DFT results

ordered Hf$_{0.25}$Zr$_{0.5}$Ti$_{0.25}$Se$_{2}$ [R3m, #160] by r2SCAN -> N(E) within ~0.4 eV of E$_{F}$ 0.343 states/eV per atom
CrVO$_{4}$ [P$\bar{4}$2$_{1}$m, #113] by PBE -> N(E) within ~0.4 eV of E$_{F}$ 0.379 states/eV per atom, spin polarization near E$_{F}$ 79.45 %, largest on-site spin moment 2.319 Bohr magnetons [expt.: CrVO4 (Cmcm): ordered moment 2.1 μB (powder, for Cr, 4.2 K, low-resolution neutron diffraction)]
CoNi4Si10 [R-3m] by rev-vdW-DF2 -> N(E) within ~0.4 eV of E$_{F}$ 0.242 states/eV per atom
TaWMo$_{2}$Se$_{8}$ [Pmm2, #25] by PW91 (remark: doubtful) -> N(E) within ~0.4 eV of E$_{F}$ 0.274 states/eV per atom
Ta$_{3}$W$_{3}$Al$_{2}$C$_{4}$ [P$\bar{3}$m1, #164] by LDA -> N(E) within ~0.4 eV of E$_{F}$ 0.461 states/eV per atom
Ti$_{2}$CoNiGe$_{2}$ [Pmn2$_{1}$, #31], biaxially strained by -1.2% in the (001) plane by PBE -> N(E) within ~0.4 eV of E$_{F}$ 0.736 states/eV per atom, strain energy E$_{s}$ 3.259 meV/atom, average in-plane stress (tensile positive) -3.069 GPa
hexagonal Mo₂VReS₈ [P6̄m2], +2% biaxial (0001) strain at constant perpendicular cell length by PBE+D3(BJ) -> N(E) within ~0.4 eV of E$_{F}$ 0.335 states/eV per atom, largest on-site spin moment 0.622 Bohr magnetons, strain energy E$_{s}$ 8.271 meV/atom, average in-plane stress (tensile positive) 4.098 GPa
HfNb$_{5}$N$_{6}$ [C2/m, #12], uniaxial strain ∥ [100]: -3.6% by LDA -> N(E) within ~0.4 eV of E$_{F}$ 0.350 states/eV per atom, strain energy E$_{s}$ 14.14 meV/atom, uniaxial stress (tension positive) -11.22 GPa
Co$_{5}$Pd [Amm2, #38], biaxially strained by +1.5% in the (001) plane by AM05 -> N(E) within ~0.4 eV of E$_{F}$ 0.995 states/eV per atom, spin polarization near E$_{F}$ -61.61 %, largest on-site spin moment 1.728 Bohr magnetons
AgSe [C2/c, #15] by LAK -> N(E) within ~0.4 eV of E$_{F}$ 0.363 states/eV per atom
Mo$_{3}$Sb$_{7}$ [Im$\bar{3}$m, #229], 4 GPa by r2SCAN (remark: doubtful) -> N(E) within ~0.4 eV of E$_{F}$ 0.686 states/eV per atom
Hf$_{4}$Ti$_{3}$N$_{7}$ [C2/m, #12], uniaxial strain ∥ [010]: +1% by PBEsol -> N(E) within ~0.4 eV of E$_{F}$ 0.373 states/eV per atom, strain energy E$_{s}$ 1.385 meV/atom, uniaxial stress (tension positive) 3.982 GPa
NbZr$_{3}$O$_{8}$ [I4/mmm, #139] by PBE (remark: doubtful) -> N(E) within ~0.4 eV of E$_{F}$ 0.338 states/eV per atom
ordered Ta$_{1.6}$Nb$_{0.4}$Si [C2/m, #12] by PBEsol (remark: doubtful: the cells may differ in a second way, such as a distortion that only some of them made, so their differences needn't come from the stated change) -> N(E) within ~0.4 eV of E$_{F}$ 0.469 states/eV per atom
Cu$_{3}$Ni$_{3}$P$_{4}$Cl$_{4}$ [Imm2, #44] by PBE -> N(E) within ~0.4 eV of E$_{F}$ 0.595 states/eV per atom
pyrite PdSe$_{2}$, uniaxial strain ∥ [111]: -3% by SCAN -> N(E) within ~0.4 eV of E$_{F}$ 0.534 states/eV per atom
PdCu5Sn6 [P-3m1] by r2SCAN -> N(E) within ~0.4 eV of E$_{F}$ 0.318 states/eV per atom
TaV4WC6 [P-6], -0.8% biaxial strain in the (0001) plane by r2SCAN -> N(E) within ~0.4 eV of E$_{F}$ 0.821 states/eV per atom, strain energy E$_{s}$ 2.593 meV/atom, average in-plane stress (tensile positive) -5.152 GPa
W3TaSe5Te3 [Pm] by PBE+D3(BJ) (remark: doubtful) -> N(E) within ~0.4 eV of E$_{F}$ 0.302 states/eV per atom
Ti6AlSiC4 [P-6m2], at 8 GPa by optB88-vdW -> N(E) within ~0.4 eV of E$_{F}$ 0.305 states/eV per atom
RuIr2NbO8 [Cmm2], +1.6% uniaxial strain along [001] by r2SCAN -> N(E) within ~0.4 eV of E$_{F}$ 0.309 states/eV per atom, spin polarization near E$_{F}$ 3.37 %, largest on-site spin moment 0.785 Bohr magnetons
cobalt pentlandite (Co$_{9}$S$_{8}$), ε$_{biax}$ = +2.25% in the (001) plane, all other strains zero by PBEsol -> N(E) within ~0.4 eV of E$_{F}$ 0.505 states/eV per atom
Pb$_{3}$SnRu$_{2}$O$_{9}$ [P4/mmm, #123], ε$_{biax}$ = +2% in the (100) plane, all other strains zero by PBEsol -> N(E) within ~0.4 eV of E$_{F}$ 0.378 states/eV per atom, spin polarization near E$_{F}$ -15.88 %, largest on-site spin moment 1.023 Bohr magnetons, strain energy E$_{s}$ 12.37 meV/atom, average in-plane stress (tensile positive) 7.449 GPa
ScRh$_{6}$C$_{2}$Se$_{2}$ [Pm, #6], ε$_{biax}$ = +3% in the (010) plane, all other strains zero by PBE -> N(E) within ~0.4 eV of E$_{F}$ 0.631 states/eV per atom
Li$_{2}$Pt$_{7}$Pd$_{7}$ [C2, #5] by PBEsol -> N(E) within ~0.4 eV of E$_{F}$ 1.028 states/eV per atom
Au5CuSn6 [P-3m1], +1.6% biaxial strain in the (0001) plane by PBEsol -> N(E) within ~0.4 eV of E$_{F}$ 0.345 states/eV per atom, strain energy E$_{s}$ 5.701 meV/atom, average in-plane stress (tensile positive) 2.494 GPa
LiFeAs [P4/nmm, #129], non-spin-polarized by PBEsol -> N(E) within ~0.4 eV of E$_{F}$ 0.636 states/eV per atom
ReMoO6 [P4/mbm] by revTPSS -> N(E) within ~0.4 eV of E$_{F}$ 0.155 states/eV per atom
ordered Ta$_{0.5}$Nb$_{0.5}$WS$_{4}$ [Pmm2, #25], biaxially strained by +3% in the (010) plane by GFN1-xTB (tight binding) -> N(E) within ~0.4 eV of E$_{F}$ 0.564 states/eV per atom, strain energy E$_{s}$ 18.60 meV/atom, average in-plane stress (tensile positive) 5.222 GPa
Ru$_{2}$PS$_{2}$Br [P2$_{1}$, #4], biaxially strained by +1.5% in the (001) plane by LDA (remark: doubtful: the average over energy may be far from the value at the Fermi level itself, and can even change the other way) -> N(E) within ~0.4 eV of E$_{F}$ 0.221 states/eV per atom
Pt$_{2}$Ge$_{3}$ [Pnma, #62], +2.4% [001] uniaxial strain, lateral dimensions fixed by r2SCAN -> N(E) within ~0.4 eV of E$_{F}$ 0.266 states/eV per atom, strain energy E$_{s}$ 7.436 meV/atom, uniaxial stress (tension positive) 5.726 GPa
Ti$_{3}$CN$_{2}$ [C2/m, #12] by PBEsol -> N(E) within ~0.4 eV of E$_{F}$ 0.343 states/eV per atom